DFT results

Q: What does r2SCAN give for Ba3SrMg4F16 (Cm)?
A: The formation energy is -4.0 eV per atom.

Task: estimate the r2SCAN result for Ga4GeSb2Te (I-42m).
Answer: formation energy -0.2 eV per atom

Task: estimate the r2SCAN result for Y2Ir3Al (R-3m).
Answer: formation energy -1.0 eV per atom

Task: estimate the r2SCAN+rVV10 result for sodium aurate (NaAuO2) (Cmcm).
Answer: formation energy -0.9 eV per atom

Q: What does r2SCAN give for MgZnO2 (I-42d)?
A: The formation energy is -2.2 eV per atom.

Task: estimate the r2SCAN result for HfNi12Zn3 (Im-3m).
Answer: formation energy -0.2 eV per atom

Q: What does r2SCAN+rVV10 give for InSnBi (I4mm)?
A: The formation energy is 0.1 eV per atom.

Q: What does r2SCAN give for HfTa3C4 (Cmmm)?
A: The formation energy is -0.8 eV per atom.

Task: estimate the HSE06 result for As2S5 (Fdd2).
Answer: formation energy -0.1 eV per atom
Experiment gives As2S5 (phase not stated) a formation enthalpy of -146 kJ/mol (298 K).

Q: What does r2SCAN give for HoMn2 (P63/mmc)?
A: The formation energy is -0.1 eV per atom.

Task: estimate the r2SCAN result for BWO (Bi2WO6) (Aea2).
Answer: formation energy -1.8 eV per atom
In experiments on Bi2WO6 (Pca21), the formation enthalpy is -1441 kJ/mol (oxide-melt solution calorimetry).

Q: What does r2SCAN+rVV10 give for Ga2V4O9 (P-3c1)?
A: The formation energy is -2.5 eV per atom.

Task: estimate the r2SCAN+rVV10 result for Pr3O4Br (Cmcm).
Answer: formation energy -3.4 eV per atom

Task: estimate the r2SCAN+rVV10 result for aluminium chloride (AlCl3) (C2/m).
Answer: formation energy -1.9 eV per atom
Experiment gives it a formation enthalpy of -166.2 kcal/mol (298 K).

Q: What does HSE06+D3 give for ErOBr (P4/nmm)?
A: The formation energy is -3.2 eV per atom.

Task: estimate the r2SCAN0 result for Ba2Sn3O8 (P21/m).
Answer: formation energy -2.1 eV per atom